Calculated properties

compound	symmetry	system	theory	remark	result	measured
α-Zr2N2S	-	-1.2% (11-20) biaxial strain	GGA-PBEsol	-	CBM effective mass 0.43 m₀	-
rhombohedral WGa3Sc3O12	R3	-	revTPSS	-	calculated E_gap 3.27 eV	-
cubic CsGeCl3 (cesium germanium chloride)	Pm-3m	in the CsGeBr3 lattice	GGA-PBEsol	-	hole effective mass m_h* harmonically averaged over directions 0.144 m₀; arithmetic mean of the Voigt and Reuss shear moduli 10.95 GPa; Hill-averaged Young's modulus 26.55 GPa; C11 32.92 GPa; C12 6.58 GPa	-
monoclinic NaFeO2 (sodium ferrite)	C2/m	+2% axial strain in the [001] direction	GGA-PBEsol	-	cell parameter a 5.320 Å; lattice constant c 5.698 Å; D_calc 4.372 g/cm³; minimum first-shell distance around Na 2.356 Å; longest Na bond length in the first coordination shell 2.421 Å; strain averaged over the two transverse directions -0.359 %	unstrained NaFeO2 (phase not stated): density 4.05 g/cm³
LiNbO3-type manganese titanate	-	-1.5% (0001) biaxial strain	GGA-PBE	doubtful	CBM effective mass 2.59 m₀	-
orthorhombic ordered Zr0.5Ti0.5O2	Cmmm	-1.6% (100) biaxial strain	DFT-LDA	-	E(ε) − E(0) 10.65 meV/atom; average in-plane stress (tensile positive) -9.806 GPa	-
tetragonal Al2YLuO6	P4/mmm	at 16 GPa	r²SCAN	-	average volume per atom 9.2 Å^3/atom	-
orthorhombic CuZn4Ca	Cmmm	+1.5% (001) biaxial strain	GGA-PBEsol	-	average volume per atom 16.7 Å^3/atom	-
monoclinic ZrO2	P21/c	-	WC	-	calculated E_gap 3.58 eV	band gap 5.83 eV (monoclinic, direct)
HfZrO4	Cmmm	at 4 GPa	DFT-LDA	-	average volume per atom 12.0 Å^3/atom	-
orthorhombic NbZr2N3	Immm	-	GGA-PBE	-	average volume per atom 11.7 Å^3/atom	-
monoclinic V9Ag2O19	C2/m	-	PBE+U	-	magnetization M 0.30 Bohr magnetons per atom	-
FeF2	P42/mnm	-	GGA-PBEsol	not the ground state	average volume per atom 11.7 Å^3/atom	volume 12.17 Å³/atom (diffraction)
orthorhombic TiSiO4 (titanium orthosilicate)	F222	-	r²SCAN	doubtful: it includes the strain energy of another functional's geometry	formation energy from the elements -3.12 eV per atom	-
Al5P3As2	I-4m2	-	GGA-PBE	-	calculated E_gap 1.46 eV	-
Mg5ZnO6	C2/m	+2% biaxial strain in the (001) plane	SevenNet-0 (machine-learned potential)	-	average volume per atom 10.0 Å^3/atom	-